Calculated properties

DFT (r2SCAN) gives RbCdCoF5 in Imma a maximum local spin moment of 2.750 μB.

DFT-LDA predicts that Mn2SSe in C2/m (+1.6% uniaxial strain along [001]) has a maximum local spin moment of 3.870 μB and a mh* (harmonic average over directions) of 0.217 m₀.

PBE+U gives Li4NiSi2O7 in Cc a maximum local spin moment of 1.800 μB.

DFT (PBEsol) gives an atomically thin sheet of VCrCl6 (-1% uniaxial strain in its plane, at right angles to a shortest lattice vector) a maximum local spin moment of 2.858 μB.

In experiments on Sr2CuTeO6 (I4/m), the ordered moment is 0.69 μB (tetragonal double perovskite, powder, for Cu, 1.5 K, neutron diffraction). DFT-LDA gives double perovskite Sr2CuTeO6 a maximum local spin moment of 0.574 μB.

PBE+U gives Gd3Au2HgGa8 in Immm a maximum local spin moment of 6.950 μB.

BLYP predicts that CdNiO2 in R-3m has a maximum local spin moment of 1.511 μB.

DFT (PBEsol) gives CoZnSiO4 in Imma (+2% biaxial strain in the (100) plane, other dimensions held) a maximum local spin moment of 2.506 μB, an elastic strain energy of 9.899 meV/atom and a mean in-plane stress (negative in compression) of 8.072 GPa.

PBE+U predicts that Ag2NiO2F in P-3m1 has a maximum local spin moment of 1.610 μB.

PBE+U predicts that GdCu3P3 in P63/mmc has a maximum local spin moment of 6.890 μB.

DFT (PBE) gives Zr6IrNi6Al16 in Fm-3m a maximum local spin moment of 0.000 μB.

DFT (PBEsol) predicts that Ti2CoCu in P4/mmm (remark: doubtful) has a maximum local spin moment of 0.415 μB.

DFT (PBEsol) predicts that Ni2Cu3 in R-3m (+1% uniaxial strain along [0001]) (remark: doubtful) has a maximum local spin moment of 0.158 μB.

DFT (PBE) gives NaCoF4 in Cmmm (-1.5% biaxial strain in the (001) plane, other dimensions held) a maximum local spin moment of 3.195 μB.

hybrid DFT (HSE06) predicts that MgMnSeTe in Pmm2 (remark: not the ground state) has a maximum local spin moment of 4.488 μB.

DFT (r2SCAN) predicts that NaFeTi3O8 in Cm has a maximum local spin moment of 4.050 μB.

hybrid DFT (HSE06) predicts that Cs2AgCrCl6 in P-3m1 (-2% uniaxial strain along [11-20]) has a maximum local spin moment of 3.012 μB.

DFT (r2SCAN) gives an atomically thin sheet of Ge2CrWTe6 a maximum local spin moment of 3.026 μB.

DFT (PBE) predicts that Sb2FeGaO6 in R3 has a maximum local spin moment of 4.117 μB.

HSEsol predicts that Tl2OsBr6 in Fm-3m has a maximum local spin moment of 1.227 μB.

DFT (PBEsol) gives FeNi2O3 in P-3m1 (+1.6% biaxial strain in the (10-10) plane) (remark: not the ground state) a maximum local spin moment of 3.513 μB, an elastic strain energy of 2.298 meV/atom and a mean in-plane stress (negative in compression) of 2.676 GPa.

DFT (PBE) gives FeNiO2 in P3m1 (-3.6% biaxial strain in the (0001) plane, other dimensions held) a maximum local spin moment of 3.562 μB and a mean in-plane stress (negative in compression) of -15.46 GPa.

DFT (PBE) predicts that HfMoSe4 in P-4m2 has a maximum local spin moment of 1.691 μB.

DFT (r2SCAN) gives VSeO4 in P21/c a maximum local spin moment of 1.060 μB.

DFT (PBE) gives Hf2MnGa2Si in Pbcm a maximum local spin moment of 3.160 μB.

DFT-LDA gives PtCo3SnS2 in R-3m a maximum local spin moment of 0.672 μB.

DFT (PBEsol) predicts that VCuCl2F in P2/m has a maximum local spin moment of 1.918 μB.

DFT (PBE) gives NbCoAs in Pnma a maximum local spin moment of 0.000 μB.

When La2NiTiO6 (P21/c) is measured, the ordered moment is 2.05 μB (for Ni, 1.5 K, neutron powder diffraction). DFT (PBE) predicts that La2NiTiO6 in Fm-3m (remark: not the ground state) has a maximum local spin moment of 1.518 μB.

PBE+U predicts that Ba3Ta2VO9 in P-3m1 has a maximum local spin moment of 2.560 μB.

PBE+U gives Mg2YVO6 in Cmcm a maximum local spin moment of 0.000 μB.

PBE+U gives Cs4Fe3NiF12 in Im-3m a maximum local spin moment of 3.790 μB.